W3Mo2C5 in Cm, +1.5% biaxial strain in the (100) plane by SevenNet-0 (machine-learned potential) → cell volume per atom 11 Å³/atom
Mo₃NbTa in R3m, #160 by PBE → cell volume per atom 17 Å³/atom
Ni₃CoFe₄ in P4mm, #99, +1.2% (100) biaxial strain by PET-OMat-S (machine-learned potential) → cell volume per atom 11 Å³/atom
SnGeSe2 in P4/mmm by r2SCAN → cell volume per atom 25 Å³/atom
GeCSi₆ in Pm, #6 by GFN1-xTB (tight binding) → cell volume per atom 19 Å³/atom
CuAu-ordered Ga₂AsP by PET-MAD-S 1.6 (machine-learned potential) → cell volume per atom 21 Å³/atom
SnMgO₃ in R3c, #161, P = 5 GPa by PET-OMat-S (machine-learned potential) → cell volume per atom 11 Å³/atom
SnSi₃C₄ in P3m1, #156, -1.5% (0001) biaxial strain by PBEsol → cell volume per atom 11 Å³/atom
Al₃Sc₅N₈ in R3̄m, #166, P = 4 GPa by r2SCAN → cell volume per atom 10 Å³/atom
beta-SiC, +3% (111) biaxial strain by EDIP (force field) → cell volume per atom 11 Å³/atom; vs lab value: unstrained SiC (F-43m): volume = 10.35 Å³/atom (diffraction)
SnZnPAs in I2₁2₁2₁, #24 by PBE → cell volume per atom 25 Å³/atom
SnNiRuSi in Pmn2₁, #31, +1.6% (100) biaxial strain by PET-MAD-S 1.6 (machine-learned potential) → cell volume per atom 16 Å³/atom
Cu₆PtAg in P6̄m2, #187 by MACE-MPA-0 (machine-learned potential) → cell volume per atom 13 Å³/atom
AlTi₆SiC₄ in P6̄m2, #187, +2% (0001) biaxial strain by r2SCAN → cell volume per atom 13 Å³/atom
K2TaNbSe6 in Pmm2 by PBE → cell volume per atom 29 Å³/atom
AlScO₃ in C2/m, #12, -1.5% (001) biaxial strain by LDA → cell volume per atom 10 Å³/atom; vs lab value: unstrained AlScO3 (Pnma): volume = 9.30 Å³/atom (283 K, diffraction)
NiPtCo₂ in C2/m, #12, +2.4% (001) biaxial strain by PBEsol → cell volume per atom 12 Å³/atom
zinc-blende ZnS in F-43m, -2% biaxial strain in the (111) plane by PET-OMAD-S+D3(BJ) (machine-learned potential) → cell volume per atom 18 Å³/atom; vs lab value: unstrained ZnS (F-43m): volume = 19.78 Å³/atom (diffraction)
Ga₄Te₂SeS in P3m1, #156 by SevenNet-l3i5+D3(BJ) (machine-learned potential) → cell volume per atom 27 Å³/atom
melonite (NiTe₂) by rev-vdW-DF2 → cell volume per atom 23 Å³/atom; vs lab value: volume = 22.94 Å³/atom (diffraction)
SnSi₅C₆ in Cm, #8, -1.2% (001) biaxial strain by PBEsol → cell volume per atom 11 Å³/atom
Zn₂CdMgO₄ in Amm2, #38, under uniaxial strain of -0.75% in the [010] direction by PBE+D4 → cell volume per atom 14 Å³/atom
Ga₄YN₅ in R3̄m, #166 by PBEsol → cell volume per atom 10 Å³/atom
CdSnO3 in Cm by PBEsol → cell volume per atom 13 Å³/atom
HgCd₅Se₆ in Cm, #8, under uniaxial strain of -1.2% in the [100] direction by PBEsol → cell volume per atom 28 Å³/atom
ZrHfCN in P4/mmm, #123, P = 4.5 GPa by BLYP → cell volume per atom 13 Å³/atom
SnSi₃ in P3̄m1, #164, -1.5% (101̄0) biaxial strain by GFN1-xTB (tight binding) → cell volume per atom 24 Å³/atom
orthorhombic tridymite (SiO₂) in C222₁, #20, -1% (001) biaxial strain by MACE-MPA-0 (machine-learned potential) → cell volume per atom 16 Å³/atom; vs lab value: unstrained SiO2 (C2221): volume = 15.08 Å³/atom (diffraction)
WNbSe₃Te in P3m1, #156, +3% (0001) biaxial strain by PBE+D3(BJ) → cell volume per atom 23 Å³/atom
CdCa₅O₆ in Cm, #8, under uniaxial strain of -1.5% in the [100] direction by PET-OMAD-S (machine-learned potential) → cell volume per atom 16 Å³/atom
SnPb₂O₃ in P2₁/m, #11 by LDA → cell volume per atom 19 Å³/atom
In₂AsSb in P4̄m2, #115, P = 4.5 GPa by RPBE → cell volume per atom 32 Å³/atom